DFT results

According to r2SCAN+rVV10, CsAlSi (P63/mmc) has a magnetic moment of 0.00 μ_B/atom.

Experimentally, LaPO4 (P21/c) has a volume of 12.79 Å³/atom (diffraction). At the r²SCAN level, rhabdophane-type lanthanum(III) phosphate shows a volume of 16.3 Å3/atom.

According to r2SCAN+rVV10, RaAsS3 (C2/m) has an enthalpy of formation of -1.13 eV per atom.

At the HSE06 with spin-orbit coupling level, KNa2As (Pmmn) shows an E_inv (HSE06, negative for inverted bands) of 0.65 eV, an E_g (HSE06+SOC) of 0.65 eV and a HSE06 topological band gap of 0.00 eV.

At the r2SCAN+rVV10 level, ThO(CO3) (P-6m2) shows a D_calc of 5.21 g/cc and an energy of cohesion of 7.00 eV per atom.

According to r²SCAN, YIn2 (Cmmm) has a 300 K resistivity of 8-nm-wide square nanowires calculated with the r²SCAN functional of 35.9 uOhm cm.

According to r²SCAN, Tb2Pd6P (Fm-3m) has an enthalpy of formation of -0.90 eV per atom.

According to r²SCAN, Ag2Cu2Ga6O9 (P21/m) has a magnetic moment of 0.00 μ_B/atom.

According to a learned potential, Nb3Co3Ni17P6 (R3m) (pair: Co Ni) has a minimum ΔE_swap for one atom pair (MLIP energies and geometries, no DFT relaxation) of -0.06 eV and an energy above the parent crystal of the most favorable other chemical ordering, from a machine-learning interatomic potential in cells optimized by it and not by DFT (smallest cells, or any if clearly below the parent) of -2 meV atom⁻¹.

At the r2SCAN+rVV10 level, Rb2TlSbI6 (P-1) shows a D_calc of 4.55 g/cc and an energy of cohesion of 2.51 eV per atom.

At the r2SCAN+rVV10 level, YCu2Si2 (I4/mmm) shows a transport spin polarisation P_t (negative for minority spin) of 0.0 %.

According to r2SCAN+rVV10, NaTlHPO3 (C2) has a magnetic moment of 0.00 μ_B/atom.